ordered Ba2.5Sr0.5Ti2O7 (No. 38) (at 1.5 GPa) was studied in r²SCAN-L, where its m_e* equals 0.69 m_0.
Within DFT-PBEsol, Al2B2P3N (No. 156) is found to have a C33 of 345.4 GPa, a C44 of 74.24 GPa, a Poisson's ratio (Hill) of 0.230, an empirical Vickers hardness estimate of 13.54 GPa, a longitudinal acoustic velocity (polycrystalline average) of 9.438 km s⁻¹ and a polycrystalline transverse sound velocity of 5.585 km s⁻¹.
Zr4RuSi4 (C2/m) (+3.6% shear strain between [010] and [001]) was studied in DFT-r2SCAN, where its average distance from each atom to its closest neighbor equals 2.532 Å, its shortest Ru–X distance (X in the first shell) equals 2.359 Å and its distance from ruthenium to the furthest atom in its first coordination sphere equals 2.419 Å.
ordered CdGeP0.5As1.5 (No. 5) (on the lattice of Hg2Ge2PAs3) was studied in DFT-r2SCAN, where its average distance from each atom to its closest neighbor equals 2.454 Å and its mean bond length between the Cd site and its 4 nearest neighbours equals 2.631 Å.
Zn2SiS4 (No. 122) was studied in SevenNet-0 (machine-learned potential), where its arithmetic mean of the Voigt and Reuss shear moduli equals 17.67 GPa, its E_Hill equals 46.28 GPa, its C11 equals 47.68 GPa, its C12 equals 33.71 GPa, its C13 equals 34.54 GPa and its C33 equals 69.09 GPa.
Within DFT-r2SCAN, Zr2Si (No. 140) (+2.4% uniaxial strain along [110]) is found to have a cell volume per atom of 19.7 Å^3/atom. In experiments on unstrained Zr2Si (I4/mcm), the volume is 19.29 Å³/atom (diffraction).
Within DFT (LDA), CsNa2Sb (Fm-3m) is found to have a m_e* of 0.24 m_0.
Within r²SCAN+SOC, PtWGe (No. 62) (remark: doubtful: the cell's symmetry or starting geometry may have kept it from a lower structure) is found to have a density of states within about 0.4 eV of the Fermi energy of 0.558 states/eV per atom.